DFT results

When orthorhombic Ru₄Cu₃Ag₂ [Imm2] (pressure: 6 GPa) is calculated with DFT-PBEsol, the mean density of states in a window of roughly ±0.2 eV centred on EF is 0.898 states/eV per atom.
We ran SevenNet-0 (machine-learned potential) on rhombohedral AsGaCl₆ [R3̄] and found that its lowest optical-branch frequency at the BZ center (negative for an imaginary mode) is -173.5 cm^-1.
We ran DFT-HSE06 on monoclinic Mo₄WAl [C2/m] and found that its calculated VBM–CBM gap is 0.00 eV.
We ran PET-OMat-S (machine-learned potential) on orthorhombic Ti₃Cr₅ [Cmmm] and found that its bulk modulus K is 105 GPa.
When In3GaSe4 [P3m1] (-0.8% uniaxial strain along [11-20]) is calculated with DFT (LDA) (remark: doubtful: the gap is so narrow that the bands may be inverted), the hole conductivity effective mass (directional harmonic mean) is 0.107 m0.
We ran SCAN on trigonal HfNbS₄ [P3̄m1] (+0.8% uniaxial strain parallel to [11̄00]) and found that its calculated VBM–CBM gap is 0.00 eV.
When monoclinic Mn₂Hf₃Si₄ [C2/m] is calculated with DFT-r2SCAN, the a is 9.641 Å, the length of lattice vector b is 3.982 Å, the c-axis lattice parameter is 7.506 Å, the crystal density is 9.265 g cm⁻³, the mean nearest-neighbour distance is 2.413 Å and the lattice angle β of the conventional cell is 109.5 deg.
When KPbTa2O6 [Fm-3m] is calculated with DFT-PBEsol, the mean density of states in a window of roughly ±0.2 eV centred on EF is 0.246 states/eV per atom, the shear modulus (VRH average) is 89.68 GPa, the aggregate Young's modulus Y (VRH) is 234.9 GPa, the C11 is 417.0 GPa, the C12 is 100.1 GPa and the C44 is 60.08 GPa.
When monoclinic Ti₃Se₅ [C2/c] (+1.2% uniaxial strain parallel to [010]) is calculated with PET-OMat-S (machine-learned potential), the E_strained − E_unstrained is 0.867 meV atom⁻¹ and the uniaxial stress σ (positive in tension) is 1.141 GPa.
We ran SevenNet-l3i5 (machine-learned potential) on Mn3P [I-4] and found that its E_form is -0.43 eV per atom.
In experiments on C6H8O5 (P2/c), the volume is 8.54 Å³/atom (203 K, diffraction). When monoclinic C₆H₈O₅ [P2/c] is calculated with rVV10, the volume is 8.3 Å^3/atom.
We ran DFT-PBEsol on trigonal CuSbF₆ [P3̄m1] (remark: doubtful: the gap is so narrow that the bands may be crossed or inverted) and found that its calculated VBM–CBM gap is 0.10 eV.
When Sr2MnO3 [C2/c] (-2% biaxial strain in the (001) plane) is calculated with PET-OMat-S (machine-learned potential) (remark: not the ground state), the E_strained − E_unstrained is 5.065 meV atom⁻¹ and the average in-plane stress (σxx + σyy)/2 (tensile > 0) is -2.494 GPa.
When SrAsH [R3m] (-1.5% biaxial strain in the (0001) plane) is calculated with DFT-HSE06, the volume is 21.9 Å^3/atom.
When monoclinic Pd₄Cu₅ [C2/m] is calculated with DFT-r2SCAN, the mean density of states in a window of roughly ±0.2 eV centred on EF is 0.356 states/eV per atom.
When PdInSb4 [P4/mmm] is calculated with DFT-r2SCAN, the calculated VBM–CBM gap is 0.00 eV.
When orthorhombic LaBiIn₂O₆ [Pmn2₁] is calculated with DFT-r2SCAN (remark: doubtful), the hole conductivity effective mass (directional harmonic mean) is 5.600 m0.
When CeZnPO [R-3m] (-0.75% biaxial strain in the (10-10) plane) is calculated with DFT-PBEsol, the magnetization M is 0.25 μ_B/atom.
When orthorhombic W₂Co₃Ag₃ [Amm2] (pressure: 2.5 GPa) is calculated with SevenNet-l3i5 (machine-learned potential), the volume is 14.7 Å^3/atom.
We ran HLE16 on rhombohedral K₂CdSnCl₆ [R3] and found that its average electron effective mass is 0.53 m0.
Experimentally, InF3 (R-3c) has a band gap of 8.2 eV. When rhombohedral InF₃ [R3̄c] is calculated with PBE0@PBE, the calculated direct gap Eg,dir is 7.209 eV.
We ran GAM on trigonal K₂MgCoH₆ [P3̄m1] (pressure: 7.5 GPa) and found that its volume is 11.5 Å^3/atom.
When monoclinic NbMo₃S₇Se [Cm] is calculated with rVV10, the volume is 19.2 Å^3/atom.
When rhombohedral B₂AsBi [R3m] is calculated with DFT-PBEsol, the volume is 16.8 Å^3/atom.